Computed values

Within DFT-r2SCAN, HfAu3 [Pmmn] is found to have a resistivity at 300 K with current parallel to a of 22 μΩ-cm, a resistivity ρb at T = 300 K of 15 μΩ-cm and a resistivity ρc at T = 300 K of 35 μΩ-cm. Within DFT-PBEsol, orthorhombic MnNi4 [Immm] is found to have a resistivity at 300 K with current parallel to a of 18 μΩ-cm, a resistivity ρb at T = 300 K of 28 μΩ-cm and a resistivity ρc at T = 300 K of 39 μΩ-cm. hafnium indium carbide MAX phase [P6_3/mmc] was studied in PBEsol with spin–orbit coupling, where its resistivity at 300 K with current parallel to a equals 9.1 μΩ-cm and its resistivity ρc at T = 300 K equals 50 μΩ-cm. In the lab, it shows a resistivity of 20 μΩ cm (polycrystal, 295 K) and a resistivity of 55 μΩ cm (211 MAX phase, 300 K). Within DFT-PBEsol, tetragonal ScCrRh4Al2 [P4/mmm] is found to have a resistivity at 300 K with current parallel to a of 64 μΩ-cm, a resistivity ρb at T = 300 K of 82 μΩ-cm and a resistivity ρc at T = 300 K of 130 μΩ-cm. Within DFT-PBEsol, orthorhombic Fe2NiPt3 [Cmmm] is found to have a resistivity at 300 K with current parallel to a of 4.5 μΩ-cm, a resistivity ρb at T = 300 K of 4.8 μΩ-cm and a resistivity ρc at T = 300 K of 5.5 μΩ-cm. Within PBEsol with spin–orbit coupling, BaIr2B2 [I4/mmm] is found to have a resistivity at 300 K with current parallel to a of 22 μΩ-cm and a resistivity ρc at T = 300 K of 35 μΩ-cm. Within DFT-r2SCAN, tetragonal Ti3Se2 [I4/mmm] is found to have a resistivity at 300 K with current parallel to a of 24 μΩ-cm and a resistivity ρc at T = 300 K of 750 μΩ-cm. Mn3Al2Ge [Cmmm] was studied in DFT-PBEsol, where its resistivity at 300 K with current parallel to a equals 54 μΩ-cm, its resistivity ρb at T = 300 K equals 44 μΩ-cm and its resistivity ρc at T = 300 K equals 33 μΩ-cm. hexagonal SrGaGe [P6_3/mmc] was studied in DFT-r2SCAN, where its resistivity at 300 K with current parallel to a equals 140 μΩ-cm and its resistivity ρc at T = 300 K equals 73 μΩ-cm. Within DFT-PBEsol, orthorhombic CoNi5 [Cmmm] is found to have a resistivity at 300 K with current parallel to a of 1.9 μΩ-cm, a resistivity ρb at T = 300 K of 1.9 μΩ-cm and a resistivity ρc at T = 300 K of 1.9 μΩ-cm. Within DFT-r2SCAN, orthorhombic CaMg2Au [Cmcm] is found to have a resistivity at 300 K with current parallel to a of 11 μΩ-cm, a resistivity ρb at T = 300 K of 19 μΩ-cm and a resistivity ρc at T = 300 K of 12 μΩ-cm. Y2Pt2In [P4/mbm] was studied in PBEsol with spin–orbit coupling, where its resistivity at 300 K with current parallel to a equals 53 μΩ-cm and its resistivity ρc at T = 300 K equals 38 μΩ-cm. Within DFT-r2SCAN, orthorhombic CaPtIn2 [Cmcm] is found to have a resistivity at 300 K with current parallel to a of 14 μΩ-cm, a resistivity ρb at T = 300 K of 24 μΩ-cm and a resistivity ρc at T = 300 K of 11 μΩ-cm. Experimentally, it has a resistivity of 20 μΩ cm (295 K). Within DFT-PBEsol, EuAu2Al2 [P4/nmm] is found to have a resistivity at 300 K with current parallel to a of 23 μΩ-cm and a resistivity ρc at T = 300 K of 54 μΩ-cm. YCo2Si2 [I4/mmm] was studied in DFT-r2SCAN, where its resistivity at 300 K with current parallel to a equals 16 μΩ-cm and its resistivity ρc at T = 300 K equals 7.9 μΩ-cm. Within PBEsol with spin–orbit coupling, tetragonal BaIrGe3 [I4mm] is found to have a resistivity at 300 K with current parallel to a of 33 μΩ-cm and a resistivity ρc at T = 300 K of 23 μΩ-cm. Within DFT-r2SCAN, tetragonal SrPdSn3 [I4mm] is found to have a resistivity at 300 K with current parallel to a of 21 μΩ-cm and a resistivity ρc at T = 300 K of 34 μΩ-cm. tetragonal HfNi2Si2 [I4/mmm] was studied in DFT-r2SCAN, where its resistivity at 300 K with current parallel to a equals 15 μΩ-cm and its resistivity ρc at T = 300 K equals 8.3 μΩ-cm. rhombohedral GeSbTe3 [R3m] was studied in DFT-r2SCAN, where its resistivity at 300 K with current parallel to a equals 42 μΩ-cm and its resistivity ρc at T = 300 K equals 110 μΩ-cm. Within DFT-r2SCAN, CaZnSi [P63/mmc] is found to have a resistivity at 300 K with current parallel to a of 67 μΩ-cm and a resistivity ρc at T = 300 K of 130 μΩ-cm. Within DFT-r2SCAN, tetragonal La2Pd2In [P4/mbm] is found to have a resistivity at 300 K with current parallel to a of 60 μΩ-cm and a resistivity ρc at T = 300 K of 54 μΩ-cm. Within PBEsol with spin–orbit coupling, tetragonal HfTe4 [P4/mcc] is found to have a resistivity at 300 K with current parallel to a of 72 μΩ-cm and a resistivity ρc at T = 300 K of 55 μΩ-cm. Within PBEsol with spin–orbit coupling, tetragonal CaCoIrSi2 [I-4m2] is found to have a resistivity at 300 K with current parallel to a of 16 μΩ-cm and a resistivity ρc at T = 300 K of 9.5 μΩ-cm. Within DFT-r2SCAN, hexagonal SrAg5 [P6/mmm] is found to have a resistivity at 300 K with current parallel to a of 11 μΩ-cm and a resistivity ρc at T = 300 K of 4.8 μΩ-cm. tetragonal LaRhAs [I4_1md] was studied in DFT-r2SCAN, where its resistivity at 300 K with current parallel to a equals 73 μΩ-cm and its resistivity ρc at T = 300 K equals 110 μΩ-cm. Within DFT-r2SCAN, tetragonal BiCu3Se4 [I-42m] is found to have a resistivity at 300 K with current parallel to a of 62 μΩ-cm and a resistivity ρc at T = 300 K of 78 μΩ-cm. hexagonal W2N (ditungsten nitride) [P6_3/mmc] was studied in PBEsol with spin–orbit coupling, where its resistivity at 300 K with current parallel to a equals 22 μΩ-cm and its resistivity ρc at T = 300 K equals 28 μΩ-cm. As measured, W2N (β, Fm-3m) has a resistivity of 71 μΩ cm (298 K). Within DFT-r2SCAN, MgNiGa2 [Cmcm] is found to have a resistivity at 300 K with current parallel to a of 9.0 μΩ-cm, a resistivity ρb at T = 300 K of 18 μΩ-cm and a resistivity ρc at T = 300 K of 8.7 μΩ-cm. tetragonal BaMg4In8 [I4/mmm] was studied in DFT-r2SCAN, where its resistivity at 300 K with current parallel to a equals 19 μΩ-cm and its resistivity ρc at T = 300 K equals 19 μΩ-cm. tetragonal Ti2Si [I4/mcm] was studied in DFT-r2SCAN, where its resistivity at 300 K with current parallel to a equals 35 μΩ-cm and its resistivity ρc at T = 300 K equals 18 μΩ-cm. hexagonal YPtAs [P6_3/mmc] was studied in PBEsol with spin–orbit coupling, where its resistivity at 300 K with current parallel to a equals 57 μΩ-cm and its resistivity ρc at T = 300 K equals 43 μΩ-cm. Within DFT-r2SCAN, Ti3SiC [Cmcm] is found to have a resistivity at 300 K with current parallel to a of 15 μΩ-cm, a resistivity ρb at T = 300 K of 60 μΩ-cm and a resistivity ρc at T = 300 K of 42 μΩ-cm.